DFT results

Compound, Symmetry, Case, Theory, Result, expt.
GaAlNP, P3m1, -, PBEsol, modulus of rigidity (Hill average) 62.08 GPa; E_VRH 158.6 GPa; elastic stiffness constant C11 203.6 GPa; elastic stiffness constant C12 82.23 GPa; elastic stiffness constant C13 61.11 GPa; elastic stiffness constant C33 254.2 GPa, -
indium fluoride (InF3), Pm-3m, -, PBEsol, modulus of rigidity (Hill average) 35.14 GPa; E_VRH 93.41 GPa; elastic stiffness constant C11 228.9 GPa; elastic stiffness constant C12 22.31 GPa; elastic stiffness constant C44 13.58 GPa, -
WMoSe4, P-6m2, -, rVV10, modulus of rigidity (Hill average) 32.35 GPa; E_VRH 79.99 GPa; elastic stiffness constant C11 168.6 GPa; elastic stiffness constant C12 39.52 GPa; elastic stiffness constant C13 14.09 GPa, -
CdZnSSe, P3m1, cell parameters taken from HgZnSSe, CHGNet 0.3.0+D3(BJ) (machine-learned potential), modulus of rigidity (Hill average) 8.45 GPa; E_VRH 24.03 GPa; elastic stiffness constant C11 64.88 GPa; elastic stiffness constant C12 46.40 GPa; elastic stiffness constant C13 42.14 GPa; elastic stiffness constant C33 71.73 GPa, -
Ta3Si5C8, P-4, -, PET-OMAD-S (machine-learned potential), modulus of rigidity (Hill average) 83.79 GPa; E_VRH 220.5 GPa; elastic stiffness constant C11 292.4 GPa; elastic stiffness constant C12 154.7 GPa; elastic stiffness constant C13 153.9 GPa; elastic stiffness constant C33 288.6 GPa, -
B3 aluminum antimonide, -, cell parameters taken from GaSb, PBEsol, modulus of rigidity (Hill average) 29.27 GPa; E_VRH 75.12 GPa; elastic stiffness constant C11 84.48 GPa; elastic stiffness constant C12 44.30 GPa; elastic stiffness constant C44 37.67 GPa, "unstrained AlSb (F-43m): shear modulus 33 GPa (polycrystal, 298 K), Young's modulus 83 GPa (polycrystal, 298 K), C12 44.27 GPa (single crystal, 300 K); unstrained AlSb (sphalerite, F-43m): C11 89.39 GPa (300 K, ultrasonic wave propagation), C44 41.55 GPa (300 K, ultrasonic wave propagation)"
NbTaSi2, Pmmm, -, PET-OMat-S (machine-learned potential), modulus of rigidity (Hill average) 76.18 GPa; E_VRH 198.1 GPa; Poisson's ratio (Voigt–Reuss–Hill average) 0.300; polycrystalline P-wave velocity 5.568 km/s; S-wave velocity of the polycrystalline material 2.976 km/s; Debye temperature from elastic constants 393.4 K, -
cubic barium fluoride, Fm-3m, -, PBEsol, modulus of rigidity (Hill average) 25.97 GPa; E_VRH 68.45 GPa; elastic stiffness constant C11 96.68 GPa; elastic stiffness constant C12 45.58 GPa; elastic stiffness constant C44 26.25 GPa, "shear modulus 25.1 GPa (frankdicksonite, 298 K), Young's modulus 65.6 GPa, C11 92.08 GPa (298 K, ultrasonic pulse superposition), C12 41.57 GPa (single crystal, 298 K), C44 25.3 GPa (293 K)"
V6BiSb, P-6m2, -, PET-OMat-S (machine-learned potential), modulus of rigidity (Hill average) 21.81 GPa; E_VRH 61.62 GPa; elastic stiffness constant C11 158.4 GPa; elastic stiffness constant C12 116.1 GPa; elastic stiffness constant C13 64.47 GPa; elastic stiffness constant C33 249.9 GPa, -
cubic PTO, -, -, r²SCAN, modulus of rigidity (Hill average) 106.8 GPa; E_VRH 271.3 GPa; elastic stiffness constant C11 334.2 GPa; elastic stiffness constant C12 128.4 GPa; elastic stiffness constant C44 109.4 GPa, "C11 234 GPa (cubic paraelectric, 783 K), C44 62 GPa (cubic paraelectric, 783 K); PbTiO3 (P4mm): Young's modulus 81 GPa (298 K)"
TiSi5C6, P3m1, -, PBE, modulus of rigidity (Hill average) 97.67 GPa; E_VRH 252.2 GPa; elastic stiffness constant C11 431.0 GPa; elastic stiffness constant C12 103.0 GPa; elastic stiffness constant C13 68.71 GPa, -
Al4TeSe2S, P3m1, -, PET-OMat-S+D3(BJ) (machine-learned potential), modulus of rigidity (Hill average) 15.95 GPa; E_VRH 40.28 GPa; elastic stiffness constant C11 88.67 GPa; elastic stiffness constant C12 20.92 GPa; elastic stiffness constant C13 9.01 GPa; elastic stiffness constant C33 32.65 GPa, -